Computed values

crystal & symmetry & system & method & volume [Å³ per atom] & observed \\
\hline
IrSi & P2$_{1}$/c & +1.2% biaxial strain in the (001) plane & BEEF-vdW & 14.2 & unstrained IrSi (Pnma): volume = 13.99 Å³/atom (diffraction) \\